First-principles data

Within mBEEF, FrLiHgTe2 (space group I-4m2) is found to have an average volume per atom of 35.6 Å³/atom.
Within DFT (PBEsol), YTlS2 (space group R-3m, #166) is found to have an average volume per atom of 25.1 Å³/atom.
Within SevenNet-0 (machine-learned potential), Zr2Rh2AsP (space group P-4m2, #115) is found to have an average volume per atom of 18.6 Å³/atom.
hafnium silicate (space group I41/amd, #141) (at a pressure of 5 GPa) was studied in WC, where its average volume per atom equals 10.5 Å³/atom. In the lab, HfSiO4 (I41/amd) at ambient pressure shows a volume of 10.73 Å³/atom (diffraction).
TiIrCdAl (space group F-43m, #216) was studied in r2SCAN meta-GGA, where its average volume per atom equals 15.7 Å³/atom.
CaMnF6 (space group R-3, #148) (ε_[0001] = -3%, uniaxial) was studied in HISS, where its average volume per atom equals 15.8 Å³/atom.
VAu5 (space group P4/mmm, #123) was studied in r2SCAN meta-GGA (remark: not the ground state; doubtful), where its average volume per atom equals 16.8 Å³/atom.
Within DFT-LDA, BN (space group P-6m2) is found to have an average volume per atom of 8.7 Å³/atom. In experiments on BN (F-43m), the volume is 5.91 Å³/atom (diffraction).